Zr$_8$Sc, slab model of the (001) surface, film thickness ~9 Å by r²SCAN -> work function Φ 3.73 eV
IrMoO$_6$ in P4/mnc, substitutional Os impurity at the Ir site (Os$_\text{Ir}$), on 1 of 4 sublattice sites by r²SCAN (remark: doubtful) -> substitution energy E$_{sub}$ -2.63 eV
Na3BS3 in C2/c, P substituting for S (site 2 of 2), 1 in 12 by DD-r2SCANH -> computed largest eigenvalue gap in the neighborhood of the Fermi level 3.179 eV, computed energy separation between the highest filled and lowest empty states 3.179 eV, net spin magnetization integrated over the cell 1 μB, maximum atom-resolved spin moment 0.278 μB
NaAuPbTe2 in P-1, Sc substituting for Pb, 1 in 6 by TM (remark: doubtful: it includes the strain energy of another functional's geometry) -> substitution energy E$_{sub}$ -1.32 eV
Ni$_8$N in Fm$\bar{3}$m by r2SCAN+rVV10 -> net magnetization 0.41 μB/atom
RbInSbH in R3m by HSE06 -> volume 30.9 Å3/atom
In2Ga2PSb3 in Cm, neutral In vacancy (site 3 of 4), 48-atom cell, from the pure elements by PET-MAD-S 1.6 (machine-learned potential) -> E$_f$ 1.92 eV
ordered Sr$_2$AlGeAs$_{0.5}$P$_{0.5}$ in Pm by AM05 (remark: doubtful: it includes the strain energy of another functional's geometry) -> energy of mixing ΔE$_{mix}$ (reference states: Sr$_2$AlGeP and Sr$_2$AlGeAs, both in space group P21/m) 0.486 meV per atom
MoCo3Al2 in P4/mmm by PBEsol+SOC -> mean density of states in a window of roughly ±0.2 eV centred on E$_F$ 0.492 states/eV per atom
InAg$_2$Se$_2$S in Cc, substitutional Cd impurity at the In site (Cd$_\text{In}$), on 1 of 6 sublattice sites by SevenNet-l3i5 (machine-learned potential) -> substitution energy E$_{sub}$ 0.97 eV
Sr$_6$SeTe$_5$ in C2/m, substitutional Bi impurity at the Te site (Bi$_\text{Te}$) (site 1 of 3), on 1 of 15 sublattice sites by DD-RSH-CAM -> computed energy separation between the highest filled and lowest empty states 1.188 eV, net spin magnetization integrated over the cell 1 μB, maximum atom-resolved spin moment 0.357 μB
MnSrSb$_2$ (100) surface in P4/nmm, film 6.5 angstroms in thickness by BLYP (remark: not the ground state; doubtful: it includes the strain energy of another functional's geometry) -> surface formation energy 0.51 J m-2
HfEuS$_3$ (001) surface in Pnma, film 12.9 angstroms in thickness by HISS -> maximum atom-resolved spin moment 6.921 μB
MnGa$_2$O$_4$ (manganese gallium oxide) in C2/m, (010) surface, film 4.5 angstroms in thickness by HISS (remark: not the ground state) -> computed energy band gap 2.95 eV
FeInCu$_2$Se$_4$ (100) surface in I$\bar{4}$2m, film 11.3 angstroms in thickness by r²SCAN -> average nearest-neighbour interatomic distance 2.401 Å, distance between the top and bottom atomic planes of the slab 11.07 Å, minimum distance between any two atoms 2.293 Å
SnNi$_2$Pu$_2$ (100) surface in P4/mbm, film 3.5 angstroms in thickness by PBEsol (remark: not the ground state) -> work function Φ 2.95 eV
V8Ni in I4/mmm by MEAM (force field) -> Hill-averaged shear modulus G$_H$ 63.82 GPa, modulus of elasticity (Hill average) 170.2 GPa, elastic stiffness constant C$_{11}$ 241.1 GPa, elastic stiffness constant C$_{12}$ 145.9 GPa, elastic stiffness constant C$_{13}$ 125.9 GPa, elastic stiffness constant C$_{33}$ 253.5 GPa
MnYGe, slab model of the (001) surface, thickness: approx. 14 Å, indexing: ordered cell, substitution: La for outermost Y by HSE06 -> computed energy band gap 0.00 eV
GaSeF in Pnnm by OFR2 -> conduction-band effective mass 0.28 m₀
Sn$_2$MgO$_3$ in Pmmn, freestanding sheet, thickness 1 layer by HSE06+D3 -> CBM depth below vacuum 2.39 eV
ordered In$_{0.25}$Al$_{0.375}$Ga$_{0.375}$P$_{0.75}$Sb$_{0.25}$ in Cm by vdW-DF2 (remark: doubtful: it includes the strain energy of another functional's geometry) -> energy of mixing ΔE$_{mix}$ (reference states: InGa$_3$P$_3$Sb and InAl$_3$P$_3$Sb, both in space group P3m1) 0.353 meV per atom
PtWNb$_6$ (100) surface in I4/mmm, film 4.6 angstroms in thickness by HSE06 -> computed energy band gap 0.00 eV
tetragonal zircon bismuth orthovanadate in I4$_1$/amd, substitutional Ni impurity at the Bi site (Ni$_\text{Bi}$), on 1 of 8 sublattice sites by PBEsol+DMFT -> largest local d moment surviving at long times in the paramagnet 1.750 μB, largest instantaneous d-shell magnetic moment 1.823 μB
TaTiGe in P31m, substitutional Nb impurity at the Ti site (Nb$_\text{Ti}$), on 1 of 9 sublattice sites by PBEsol -> substitution energy E$_{sub}$ 0.84 eV
ordered Hf$_{0.5}$Ti$_{1.5}$Ge in Fmm2 by PBEsol (remark: doubtful: it relaxed to a cell whose proportions differ from the given one's by over 8%) -> volume 16.5 Å3/atom
Pd$_5$NbMg$_4$ in P4/mmm, neutral missing Nb atom (v$_\text{Nb}$), 40-atom supercell by PBEsol -> mean density of states in a window of roughly ±0.4 eV centred on E$_F$ 0.386 states/eV per atom
TlSr (110) surface in Pm$\bar{3}$m, film 17.0 angstroms in thickness by HSE06 -> computed energy band gap 0.00 eV
CaYPt2 in Amm2 by PBEsol (remark: without LO-TO splitting) -> top zone-centre optical mode 213 cm-1
SnGe$_{11}$ in Cm by optB88-vdW -> mean density of states in a window of roughly ±0.4 eV centred on E$_F$ 0.050 states/eV per atom
Al$_8$Fe$_4$Hf in I4/mmm, substitutional Zn impurity at the Al site (Zn$_\text{Al}$) (12-fold site), on 1 of 32 sublattice sites by PBEsol -> mean density of states in a window of roughly ±0.4 eV centred on E$_F$ 0.547 states/eV per atom, spin polarization near the Fermi level -17.28 %, net spin magnetization integrated over the cell 18.39 μB, maximum atom-resolved spin moment 1.323 μB
TlCdSb in Pnma by r²SCAN -> cell parameter a 8.673 Å, b lattice parameter 4.933 Å, cell length c 8.264 Å, ρ 8.239 g/cm3, average nearest-neighbour interatomic distance 3.072 Å, minimum distance between any two atoms 2.894 Å [measured: a = 8.177, b = 4.885, c = 8.514 Å (diffraction, on the paper's own axes)]
Cu$_4$Ni$_3$Co in Cmm2 by PBEsol -> mean density of states in a window of roughly ±0.4 eV centred on E$_F$ 1.083 states/eV per atom, spin polarization near the Fermi level -48.99 %, maximum atom-resolved spin moment 1.600 μB